With hybrid DFT (HSE06), we obtain for beta-In2Se3 a calculated direct band gap of 0.88 eV. Measurements on In2Se3 (R-3m) find a smallest direct gap of 1.16 eV (β, in the basal plane, 300 K, optical absorption).
With hybrid DFT (HSE06), we obtain for NaSr3Be3(BO3)3F4 [R3m] a calculated direct band gap of 6.80 eV.
Calculations on SnSrNa2Se4 [No. 121] with HSE06+D3 yield a calculated direct band gap of 2.99 eV, a calculated Eg^SOC of 2.85 eV, a density of 4.36 g cm⁻³ and an energy relative to the most stable decomposition products of 58 meV atom⁻¹.
Calculations on Bi6O8S [R-3] with HSEsol yield a calculated direct band gap of 3.20 eV, a calculated Eg^SOC of 2.62 eV, a density of 8.65 g cm⁻³ and an energy relative to the most stable decomposition products of 55 meV atom⁻¹.
With hybrid DFT (HSE06), we obtain for AgB3O5 [Pna21] a calculated direct band gap of 4.11 eV.
With hybrid DFT (HSE06), we obtain for Ge3As2Te6 [R-3m] a calculated direct band gap of 0.51 eV and a calculated Eg^SOC of 0.25 eV.
Calculations on TiWO5 [C2/c] with hybrid DFT (HSE06) yield a calculated direct band gap of 3.96 eV, a calculated Eg^SOC of 3.96 eV, a density of 4.80 g cm⁻³ and an energy relative to the most stable decomposition products of 98 meV atom⁻¹.
With hybrid DFT (HSE06), we obtain for Nb4CaO11 [No. 182] a calculated direct band gap of 4.32 eV.
With hybrid DFT (HSE06), we obtain for AlIn2Sb3 [No. 119] a calculated direct band gap of 0.93 eV and a calculated Eg^SOC of 0.69 eV.
With hybrid DFT (HSE06), we obtain for CuScS2 [P3m1] a calculated direct band gap of 2.76 eV, a density of 3.89 g cm⁻³ and an energy relative to the most stable decomposition products of -27 meV atom⁻¹. In the lab, it shows a smallest direct gap of 2.3 eV (optical absorption).
Calculations on Al2Zn3Se6 [No. 5] with hybrid DFT (HSE06) yield a calculated direct band gap of 2.98 eV and a calculated Eg^SOC of 2.86 eV.
Calculations on BaMn2O4 [Pbcm] with hybrid DFT (HSE06) yield a calculated direct band gap of 4.02 eV.